First-principles data

## Li₂TiCl₆ (#148)
r2SCAN+D3(BJ) results
volume: 21 Å^3/atom

## TaCo₂B₄ (#71)
optB88-vdW results
volume: 9 Å^3/atom

## LaY₂O₄I (#123)
r2SCAN meta-GGA results
volume: 19 Å^3/atom

## WV₂TaC₄ (#160)
SOGGA11 results
volume: 10 Å^3/atom

## Y₂SbTe (#123)
DFT (PBEsol) results
volume: 28 Å^3/atom

## Ba₃SrAg₄Te₆ (#8)
DFT (PBEsol) results
volume: 31 Å^3/atom

## Hf₂TiSiC₄ (#156)
DFT-LDA results
volume: 13 Å^3/atom

## TiTa4NbC6 (P3m1)
optB86b-vdW results
volume: 11 Å^3/atom

## ZrSnTe (#129)
MS0 results
volume: 24 Å^3/atom

## Ta₂V₃Mn (#166)
HSE06 hybrid DFT results
volume: 14 Å^3/atom

## Ba2MnTeO6 (Fm-3m), +1.5% biaxial strain in the (001) plane
r2SCAN meta-GGA results
remark: not the ground state
volume: 14 Å^3/atom
expt.: unstrained Ba2MnTeO6 (Fm-3m): volume 13.82 Å³/atom (2 K, diffraction)

## RbLiZnS₂ (#15), +4.5% (100) biaxial strain
DFT (PBEsol) results
volume: 23 Å^3/atom

## Ba2STe (R-3m)
r2SCAN meta-GGA results
volume: 38 Å^3/atom

## Se4I4BrCl3 (P1)
r2SCAN+D3(BJ) results
volume: 37 Å^3/atom

## Ba₂La₄SO₇ (#160), +3% (0001) biaxial strain
DFT (PBEsol) results
volume: 22 Å^3/atom

## Rb2MnI4 (I4/mmm)
r2SCAN meta-GGA results
volume: 43 Å^3/atom

## Ti3V3Mo2WCo3 (Imm2)
HSE06 hybrid DFT results
volume: 13 Å^3/atom

## PtNiAl₂ (#225)
HSE06 hybrid DFT results
volume: 13 Å^3/atom

## NaSr₂InI₂Br₄ (#1), under 1 GPa pressure
BEEF-vdW results
volume: 39 Å^3/atom

## Zr₃NbSi₄ (#6)
HSE06 hybrid DFT results
volume: 17 Å^3/atom

## Sc₄As₃Se (#221)
r2SCAN meta-GGA results
volume: 20 Å^3/atom

## Ba3SrCo2Pd2N2 (Fmmm)
r2SCAN meta-GGA results
volume: 22 Å^3/atom

## ScInTe₂ (#166)
r2SCAN meta-GGA results
volume: 31 Å^3/atom

## Y₂Ta₂GeSi (#99)
DFT (PBEsol) results
volume: 20 Å^3/atom